| formula | space group | case | functional | result | measured |
|---|---|---|---|---|---|
| HfZrTiSe6 | Cm | - | r²SCAN+D3(BJ) | calculated E_g 0.25 eV | - |
| CuC2N3 | Cmcm | - | r²SCAN | CBM effective mass 0.37 mₑ | - |
| Zr2W2N3 | C2/m | -0.8% uniaxial strain along [100] | HISS | calculated E_g 0.00 eV | - |
| ZnAl4As4S | R3m | -2.4% biaxial strain in the (0001) plane | r²SCAN | volume 21.5 A^3/atom | - |
| ordered In0.4Al0.6N | C2/m | - | GW (G0W0 from r²SCAN) | calculated E_g 3.18 eV | - |
| K2LiGaF6 | Fm-3m | under 2.5 GPa | vdW-DF3-opt2 | CBM effective mass 0.70 mₑ | - |
| ordered Sr2Ir2GaSn0.5Ge0.5 | I4mm | - | r²SCAN | formation energy -0.61 eV per atom | - |
| FeNi5Al2 | I4/mmm | - | PET-OMat-S (machine-learned potential) | Hill-averaged shear modulus G_H 75.05 GPa; Young's modulus E in the Hill approximation 195.5 GPa; elastic stiffness coefficient c11 276.8 GPa; elastic stiffness coefficient c12 61.31 GPa; elastic stiffness coefficient c13 147.9 GPa; elastic stiffness coefficient c33 225.6 GPa | - |
| ordered AlP0.25As0.75 | Amm2 | - | GW (G0W0 from PBE) | calculated minimum direct band gap 2.025 eV | - |
| ScIrCoGe | F-43m | under 20 GPa | WC | net magnetization 0.25 μ_B/atom | - |
| Ti7Cu | I4/mmm | - | GGA-PBEsol | formation energy 0.02 eV per atom | - |
| Pb3CdSe4 | I4/mmm | at 6 GPa | LDA | calculated E_g 0.00 eV | - |
| CoNi2Pd2 | I4/mmm | - | GGA-PBEsol | density of states within about 0.2 eV of the Fermi energy 1.268 states/eV per atom; spin polarization near the Fermi level -61.68 %; maximum local spin moment 1.794 Bohr magnetons | - |
| Ti2HfMoC4 | C2/m | - | GGA-PBEsol | calculated E_g 0.00 eV | - |
| Mo2VReS8 | Imm2 | biaxial ε_∥ = -2.4%, (010) plane | r²SCAN+D3(BJ) | unit cell dimension a 3.065 Å; lattice parameter b 24.80 Å; cell parameter along the c axis 5.319 Å; theoretical density 5.631 g/cm3; ⟨d_NN⟩ 2.354 Å; min. Re–1NN distance 2.353 Å | - |
| CuInSe2 | Ima2 | chemically ordered, Ima2 | PET-OMat-S (machine-learned potential) | transverse wave speed c_T in a polycrystalline solid 1.912 km s⁻¹; θ_D from elastic constants 217.2 K | CuInSe2 (chalcopyrite, I-42d): Debye temperature 218 K; CuInSe2 (diamond-like, I-42d): transverse speed of sound 2.1 km/s (literature experiment) |